Simulation summary

At the HSE level, Ag2 Hg1 O2 [No. 15] shows a computed band gap of 1.00 eV.
According to GGA-PBE, VOF2 [Ima2] has a density of 3.27 g/cm³, an energy above competing phases of -2 meV/atom, a cohesive energy of 5.43 eV/atom and a states at Fermi level of 0.52 per eV per atom. Experimentally, VOF2 (phase not stated) has a density of 3.396 g/cm³ (293 K, pycnometry).
At the r²SCAN+D4 level, Cl3 F3 S1 [No. 82] shows a density of 2.16 g/cm³.
At the r²SCAN+rVV10 level, V2P2O7 [C2/m] shows a formation energy of -2.44 eV/atom.
According to r²SCAN+rVV10, Cl3 Ga1 [No. 14] (spin polarisation off) has a density of 2.73 g/cm³ and a cohesive energy of 3.11 eV/atom. Experimentally, Cl3 Ga1 (phase not stated) has a density of 2.47 g/cm³ (298 K) and a cohesive energy of 2.97 eV per atom (heats of formation).
At the r²SCANh level, Li2 Mg1 S2 [No. 160] shows a computed band gap of 4.67 eV.
According to r²SCAN+U, NiF3 [C2/c] has a largest atomic moment of 1.00 μB, a magnetisation of 0.27 T, a size of the spin polarisation at Fermi level of 100 % and a lead of parallel spins over the best other order of 7.8 meV per magnetic atom.
At the r²SCAN+rVV10 level, F12 Li2 V5 [No. 148] (remark: the magnetic order is undecided) shows a largest atomic moment of 2.22 μB and a lead of parallel spins over the best other order of -174 meV per magnetic atom.
At the r²SCAN level, Ce1 Ga8 K1 [No. 123] shows a net magnetic moment of 0.10 μB/atom.
At the r²SCAN level, F5 Fe1 Mn2 O1 [No. 113] shows a formation energy of -2.61 eV/atom.
At the r²SCAN level, Ca2 Ni3 Si5 [No. 72] shows a formation energy of -0.60 eV/atom.
According to GGA-PBE, Ag1 Li1 Sc2 [No. 225] has a density of 4.20 g/cm³, an energy above competing phases of 62 meV/atom, a cohesive energy of 3.19 eV/atom and a states at Fermi level of 0.79 per eV per atom.
At the r²SCAN level, Ba2 Pt1 [No. 164] shows a volume of 46.1 Å³/atom.
At the r²SCAN level, CeFe10Al2 [C2/m] shows a largest atomic moment of 2.79 μB, a magnetisation of 1.54 T and a size of the spin polarisation at Fermi level of 53 %.
According to an optimally tuned hybrid, LiAl(CO3)2 [R-3] has a computed band gap of 8.98 eV.
According to GGA-PBEsol, Be1 I6 In2 [No. 1] has a formation energy of -0.47 eV/atom.
At the r²SCAN level, Cr(SO4)(OH) [C2/c] shows a formation energy of -1.69 eV/atom.
According to r²SCAN+U, Ag1 Fe3 O6 [No. 146] has a volume of 10.7 Å³/atom.
At the r²SCAN level, Gd2 N1 Sr1 Tl1 [No. 123] shows a density of 8.33 g/cm³, an energy above competing phases of 101 meV/atom, a cohesive energy of 4.22 eV/atom and a states at Fermi level of 0.11 per eV per atom.
According to HSEsol, Al2 Te6 Zn3 [No. 157] has a net magnetic moment of 0.00 μB/atom.
At the r²SCAN+U level, Ce1 Lu1 O6 Pa1 [No. 44] shows a density of 9.22 g/cm³ and an energy above competing phases of 5 meV/atom.
According to r²SCAN+rVV10, Cl2 Hg3 O2 [No. 199] has a volume of 22.7 Å³/atom. In the lab, Cl2 Hg3 O2 (P21/c) shows a volume of 19.60 Å³/atom (diffraction).
At the r²SCAN+rVV10 level, Mn2 Se4 Sn1 [No. 65] shows a formation energy of -0.71 eV/atom.
According to GGA-PBE, K2NiO2 [I4/mmm] has a net magnetic moment of 0.00 μB/atom.